Calculated properties

MACE-MPA-0 (machine-learned potential) predicts that Cs2CuYBr6 (Fm-3m) has a lowest optical phonon frequency at Γ (imaginary shown as negative) of 22.30 1/cm.

PET-MAD-S 1.6 (machine-learned potential) gives tungsten triselenide (WSe3) (P6/mmm, hexagonal) a cell volume per atom of 31 Å3/atom.

PET-MAD-S 1.6 (machine-learned potential) gives AuCu3Sn4 (P-3m1, trigonal) (under +3.6% shear between [11-20] and [1-100]) an elastic strain energy of 1.411 meV per atom and a shear stress τ of 0.626 GPa.

SevenNet-l3i5+D3(BJ) (machine-learned potential) predicts that MoSSe (P-6m2, hexagonal) (+1% axial strain in the [0001] direction) (remark: without LO-TO splitting) has an ω_max(Γ) of 462 1/cm. Measurements on MoSSe (Janus 2H-type monolayer, P3m1) find a highest zone-centre phonon of 444 cm⁻¹ (monolayer, 10 K, Raman).

GGA-PBEsol gives Fe9PtPd2 (P4/mmm, tetragonal) a cell volume per atom of 13 Å3/atom.

GGA-PBEsol gives CeO (R3m) (remark: not the ground state) a highest spin magnetic moment among all atomic sites of 0.840 μ_B.

GGA-PBEsol gives MgZn4O5 (I-4m2, tetragonal) a cell length a of 3.235 angstrom, a c of 22.64 angstrom, a crystal density of 5.128 g/cm^3 and a nearest-neighbor distance averaged over all atoms of 1.972 angstrom.

rev-vdW-DF2 gives MnP-type nickel monosilicide ((001)-plane biaxial strain: +1%) a DOS within ~0.2 eV of EF of 0.256 states/eV per atom.

GGA-PBE predicts that Ge3SSe2 (Immm) has an incompressibility of 59 GPa.

PBE+U predicts that Eu3Co6Ga2 (Im-3m, cubic) has a magnetization M of 1.3 μ_B/atom.

SevenNet-0 (machine-learned potential) predicts that lanthanum niobate (LaNbO4) (P-4m2, tetragonal) has a cell volume per atom of 13 Å3/atom. Experiment gives LaNbO4 (C2/c) a volume of 13.85 Å³/atom (diffraction).

PET-OMAD-S (machine-learned potential) predicts that HfZrN2 (P-6m2, hexagonal) (-0.5% axial strain in the [1-100] direction) has a cell volume per atom of 12 Å3/atom.